Simulation summary

YBi2O4Br in #123 was studied in DFT-HSE06, where its theoretical least direct gap equals 2.82 eV.

Sr4NiTaO8 in #129 was studied in r2SCAN+U, where its theoretical least direct gap equals 0.61 eV.

Li3Mg2TaO6 in #70 was studied in r2SCANh, where its theoretical least direct gap equals 5.86 eV, its theoretical band gap with spin-orbit coupling equals 5.82 eV, its density equals 5.14 g/cm³ and its energy above competing phases equals 8 meV/atom.

CaZnOS in #186 was studied in r2SCANh, where its theoretical least direct gap equals 3.82 eV, its density equals 3.68 g/cm³ and its energy above competing phases equals 36 meV/atom. Experimentally, it has an optical gap of 4.5 eV (the peak of the host exciton's band, not its onset, at 10 K, by luminescence excitation spectroscopy, on a powder) and a density of 3.66 g/cm³ (hexagonal, calculated from lattice parameters).